First-principles data

MoTeSe in No. 160, (0001)-plane biaxial strain: +2%
functional: PBE+D3(BJ)
lattice constant a: 3.456 Å
lattice constant c: 19.33 Å
density: 7.537 g/cm³
mean distance to the nearest neighbour: 2.607 Å
shortest distance from Se to its first shell of neighbours: 2.552 Å
longest distance from Se to its first shell of neighbours: 2.552 Å

enargite Cu₃AsS₄
functional: GGA-PBE
lattice constant a: 7.483 Å
lattice constant b: 6.496 Å
lattice constant c: 6.202 Å
density: 4.338 g/cm³
mean distance to the nearest neighbour: 2.292 Å
shortest distance from Cu to its first shell of neighbours: 2.292 Å
measured: a = 7.426, b = 6.452, c = 6.163 Å (diffraction, on the paper's own axes), density 4.5 g/cm³ (enargite)

In₈TeS₃Se₄ in No. 156
functional: r2SCAN+D3(BJ)
lattice constant a: 4.005 Å
lattice constant c: 33.59 Å
density: 5.191 g/cm³
mean distance to the nearest neighbour: 2.625 Å

Ti₂Pb₃SiO₉ in No. 123, pressure: 2.5 GPa
functional: GGA-PBEsol
lattice constant a: 3.865 Å
lattice constant c: 11.38 Å
density: 8.688 g/cm³
mean distance to the nearest neighbour: 2.040 Å
shortest distance from Si to its first shell of neighbours: 1.726 Å
longest distance from Si to its first shell of neighbours: 1.933 Å

SnHfS₂Se₂ in No. 10
functional: PBE+D3(BJ)
lattice constant a: 5.917 Å
lattice constant b: 3.700 Å
lattice constant c: 6.466 Å
density: 6.093 g/cm³
mean distance to the nearest neighbour: 2.602 Å
β of the conventional cell: 91.77 °

TaVN2 in Pmm2
functional: GGA-PBE
lattice constant a: 2.789 Å
lattice constant b: 2.870 Å
lattice constant c: 4.924 Å
density: 10.95 g/cm³
mean distance to the nearest neighbour: 2.146 Å
shortest distance from N to its first shell of neighbours: 2.133 Å

VNb₃N₄ in No. 221
functional: GGA-PBE
lattice constant a: 4.368 Å
density: 7.687 g/cm³
mean distance to the nearest neighbour: 2.184 Å

orthorhombic rhodium germanide
functional: r²SCAN
lattice constant a: 5.660 Å
lattice constant b: 3.321 Å
lattice constant c: 6.432 Å
density: 9.642 g/cm³
mean distance to the nearest neighbour: 2.474 Å
shortest distance from Ge to its first shell of neighbours: 2.474 Å
measured: a = 5.704, b = 3.215, c = 6.504 Å (orthorhombic MnP-type, Pnma setting, single crystal X-ray diffraction, on the paper's own axes), density 9.7 g/cm³ (calculated from X-ray cell)